| Compound | Space group | Case | Functional | Remark | Calculated lowest direct bandgap [eV] | lab value |
|---|---|---|---|---|---|---|
| Li$_{2}$CN$_{2}$ | I4/mmm | +2% strain along [001], no Poisson relaxation | GGA-PBEsol | - | 3.664 | - |
| ScGaN$_{2}$ | P3m1 | P = 10 GPa | GGA-PBEsol | - | 2.407 | - |
| rhombohedral BaTiO$_{3}$ | - | uniaxial strain ∥ [0001]: -1.5% | HSE | - | 3.854 | unstrained BaTiO3 (tetragonal, P4mm): smallest direct gap = 3.05 eV (single crystal, 298 K, from k^2 extrapolation, optical absorption edge) |
| ScCuS2 | P3m1 | - | r²SCAN | - | 1.765 | smallest direct gap = 2.3 eV (optical absorption) |
| PtAs2 | Pa-3 | - | HSE03 | - | 1.346 | - |
| BAs | Fmm2 | - | rev-vdW-DF2 | doubtful: the gap is so narrow that the bands may be crossed or inverted | 0.678 | BAs (zinc blende, F-43m): smallest direct gap = 4.12 eV (300 K, spectroscopic ellipsometry) |
| MgZnO$_{2}$ | P-6m2 | - | HSE06@PBE | - | 3.845 | MgZnO2 (alloy, P63mc): band gap = 4.5 eV (film) |
| KO$_{3}$Br | R3m | (0001) in-plane biaxial strain of +3.6%, no out-of-plane cell relaxation | HSE06@PBE | doubtful: the step to a band edge, which was taken from another method's bands, may not hold here | 5.521 | - |
| CaF2 | Fm-3m | at 16 GPa | HSE06@PBE | - | 10.69 | CaF2 (Fm-3m) at ambient pressure: smallest direct gap = 12.1 eV (far-UV reflectance) |
| matlockite-type BaFI | P4/nmm | - | GGA-PBEsol | - | 3.740 | - |
| zincblende CdSe | F-43m | - | PBE+SOC | - | 0.480 | band gap = 1.7 eV (zincblende, 300 K) |
| InGaN$_{2}$ | R-3m | uniaxial strain ∥ [0001]: +3% | GLLB-SC | - | 1.370 | In0.5Ga0.5N (alloy, wurtzite, P63mc): band gap = 1.75 eV (film, 295 K, optical absorption) |
| B4 MgS | - | - | GW (G0W0 from PBE) | - | 5.131 | - |
| AlAs | - | ε$_{biax}$ = +0.75% in the (110) plane | GGA-PBE | - | 1.623 | unstrained AlAs (zinc blende, F-43m): smallest direct gap = 3.03 eV (300 K) |
| SrBi2O6 | P-31m | - | GW (G0W0 from PBEsol) | - | 2.775 | - |
| BAlP$_{2}$ | P-4m2 | - | LDA | - | 0.552 | - |